Computed values

According to N12, K₂TaNbO₆ (space group Imm2, #44) (+1% biaxial strain parallel to (010)) has a computed lowest direct bandgap of 2.236 eV.
According to LC-ωPBE, LiNbPtCd (space group F4̄3m, #216) has a computed lowest direct bandgap of 5.470 eV.
According to LDA, ScGaAl₂N₄ (space group P3m1, #156) (uniaxial strain ∥ [0001]: -0.5%) has a computed lowest direct bandgap of 3.060 eV.
According to WC, Al₂AsSb (space group P3m1, #156) (P = 2 GPa) has a computed lowest direct bandgap of 0.350 eV.
At the r²SCAN-L level, LiYPtSi (space group F4̄3m, #216) shows a computed lowest direct bandgap of 1.363 eV.
At the GW (G₀W₀@HSE06) level, scheelite-type barium tungstate (ε_biax = -3% in the (001) plane, all other strains zero) shows a computed lowest direct bandgap of 7.615 eV.
At the RS-DDH+SOC level, BaGa₂H₆ (space group R3m, #160) shows a computed lowest direct bandgap of 4.341 eV.
At the PBEsol level, InAsS₄ (space group I4̄, #82) shows a computed lowest direct bandgap of 2.071 eV.
According to HSE06, Al₄P₃As (space group P4̄m2, #115) (uniaxial strain ∥ [100]: +1.6%) has a computed lowest direct bandgap of 2.108 eV.
According to r²SCAN0, ZnCdSSe (space group Cm, #8) (P = 0.5 GPa) has a computed lowest direct bandgap of 3.096 eV. Measurements on Cd0.5Zn0.5S0.5Se0.5 (wurtzite, P63mc) find a band gap of 2.43 eV (film, 300 K, optical transmission).
According to GW (G₀W₀@HSE06), BSi₂As (space group I4̄2d, #122) (-0.75% biaxial strain parallel to (001)) (remark: doubtful) has a computed lowest direct bandgap of 0.765 eV.
At the HSE06 level, Ga₅PAs₃Sb (space group R3m, #160) (uniaxial strain ∥ [112̄0]: +1.5%) shows a computed lowest direct bandgap of 0.318 eV.
At the r2SCAN level, PbSnSeTe (space group Amm2, #38) (-1% biaxial strain parallel to (010)) shows a computed lowest direct bandgap of 0.567 eV.
According to HSE06, In2Ga2AlAs5 (space group I-4m2) (+1.6% biaxial strain in the (001) plane) has a computed lowest direct bandgap of 0.991 eV, an E_strain of 4.023 meV/atom and a mean in-plane stress (negative in compression) of 1.579 GPa.
At the HSE06 level, Ba4PBiO (space group I4mm) shows a computed lowest direct bandgap of 1.112 eV.
According to SOGGA11-X, gamma-GaSe (space group R3m) has a computed lowest direct bandgap of 3.402 eV. As measured, it has a band gap of 2.0 eV.
At the HSE12 level, AgCuZnSiSe4 (space group I-4) (-1% biaxial strain in the (100) plane) shows a computed lowest direct bandgap of 1.797 eV, an E_strain of 1.019 meV/atom and a mean in-plane stress (negative in compression) of -0.719 GPa.
According to PBE0, LiCaP (space group P-6m2) has a computed lowest direct bandgap of 2.754 eV.
According to HISS, WHfZrO₆ (space group P312, #149) (remark: doubtful) has a computed lowest direct bandgap of 1.028 eV.
At the r2SCAN level, CdZn₃Se₄ (space group Pm, #6) (constrained to the MgZn₃Se₄ lattice) shows a computed lowest direct bandgap of 1.632 eV. As measured, CdZn3Se4 (alloy, F-43m) has a band gap of 2.46 eV (film, 15 K, photoluminescence).
According to HSE06, rock-salt YN (space group Fm-3m) (+1.5% biaxial strain in the (001) plane, other dimensions held) has a computed lowest direct bandgap of 1.588 eV, an E_strain of 8.235 meV/atom and a mean in-plane stress (negative in compression) of 5.793 GPa. As measured, unstrained YN (Fm-3m) has a smallest direct gap of 1.45 eV (powder, optical absorption edge).
At the B3LYP level, Ga₃AlP₂Sb₂ (space group Cmm2, #35) (uniaxial strain ∥ [001]: +3%) shows a computed lowest direct bandgap of 1.028 eV, an E_strain of 5.807 meV/atom and a σ_uniaxial (tensile > 0) of 2.470 GPa.
At the HSE12 level, magnesium orthosilicate (space group Cmc2₁, #36) (+2.4% biaxial strain parallel to (001)) shows a computed lowest direct bandgap of 6.878 eV. When unstrained Mg2SiO4 (forsterite, Pnma) is measured, the optical gap is 7.5 eV (single crystal, onset of absorption, possibly excitonic, band gap may be higher, optical transmission).
At the HISS+SOC level, tetragonal barium peroxide shows a computed lowest direct bandgap of 4.563 eV.
At the HSEsol+SOC level, Ba2AsTaO6 (space group Fm-3m) shows a computed lowest direct bandgap of 3.195 eV.
At the MS0 level, HfSn₂S₄Se₂ (space group Cm, #8) (-1.2% biaxial strain parallel to (001)) shows a computed lowest direct bandgap of 1.219 eV.
At the HSE06 level, MgZn3O4 (space group P-4m2) (+1% biaxial strain in the (001) plane) shows a computed lowest direct bandgap of 2.930 eV. When MgZn3O4 (alloy, P63mc) is measured, the band gap is 3.83 eV (film, optical absorption).
At the LDA level, In2Al3As4Sb (space group Cm) shows a computed lowest direct bandgap of 0.744 eV.
According to TASK, Pb₃SSe₂ (space group P3̄m1, #164) has a computed lowest direct bandgap of 1.444 eV.
At the HSE06 level, SnSi₂ (space group I4̄m2, #119) (+2% biaxial strain parallel to (001)) shows a computed lowest direct bandgap of 0.761 eV.
At the DD-r²SCANH level, Cu₂Ga₂SeTe₃ (space group C2, #5) (-1.2% biaxial strain parallel to (001)) shows a computed lowest direct bandgap of 1.226 eV.
At the HSE06 level, CdZn₄Se₄Te (space group Cm, #8) (constrained to the MgZn₄Se₄Te lattice) shows a computed lowest direct bandgap of 1.878 eV.